Calculated properties

Ba2ZnBi2 (space group Ibam), +3% biaxial strain in the (010) plane; PBE (remark: doubtful: the gap is so narrow that the bands may be crossed or inverted); computed minimum direct energy gap: 0.283 eV
Al2PAs (space group P3m1); LDA; computed minimum direct energy gap: 1.808 eV
Ga2SeS (space group R3m); PBE+D3(BJ); computed minimum direct energy gap: 1.161 eV
In2O3 (space group P-3m1); PBEsol; computed minimum direct energy gap: 0.606 eV; vs lab value: In2O3 (cubic, Ia-3): band gap 2.8 eV (direct)
Sn3S4Se2, nanosheet; PBE; computed minimum direct energy gap: 1.077 eV
NaAuRe2O8 (space group I-4); PBE; computed minimum direct energy gap: 1.294 eV
hexagonal lanthanum oxide (space group P-3m1), pressurized to 3 GPa; PBE0@PBE; computed minimum direct energy gap: 6.542 eV; vs lab value: La2O3 (C-form, Ia-3): optical gap 5.6 eV (film, onset of strong absorption, UV absorption edge)
rock-salt BaS (space group Fm-3m), on the lattice of BaSe; HSE06@PBE; computed minimum direct energy gap: 3.387 eV; vs lab value: unstrained BaS (NaCl type, Fm-3m): smallest direct gap 3.94 eV (single crystal, 2 K, direct gap at X point)
tetragonal BaTiO3 (space group P4mm), +1% biaxial strain in the (100) plane, other dimensions held; GW (G0W0 from PBE); computed minimum direct energy gap: 3.839 eV; vs lab value: unstrained BaTiO3 (tetragonal, P4mm): smallest direct gap 3.05 eV (single crystal, 298 K, from k^2 extrapolation, optical absorption edge)
In4Ga2P3As3 (space group Cm); SCAN; computed minimum direct energy gap: 0.560 eV
MgZnSe2 (space group R3m), at 4.5 GPa; r2SCAN; computed minimum direct energy gap: 2.514 eV
WSSe (space group P3m1); HSE06@PBE; computed minimum direct energy gap: 1.763 eV; vs lab value: WSSe (alloy, P63/mmc): optical gap 1.77 eV (1 layer, micro-photoluminescence peak)
BaWO4 (barium tungstate) (space group I41/amd); HSE06@PBE; computed minimum direct energy gap: 6.280 eV
Mg4ZrHfO8 (space group C2/m); PBE; computed minimum direct energy gap: 4.170 eV
InGa3B2N6 (space group P3m1); HSE06@PBE; computed minimum direct energy gap: 1.895 eV
Al2O3 (alumina) (space group R-3), +2% axial strain in the [0001] direction; PBEsol; computed minimum direct energy gap: 5.689 eV; vs lab value: unstrained Al2O3 (α, R-3c): band gap 8.8 eV (300 K)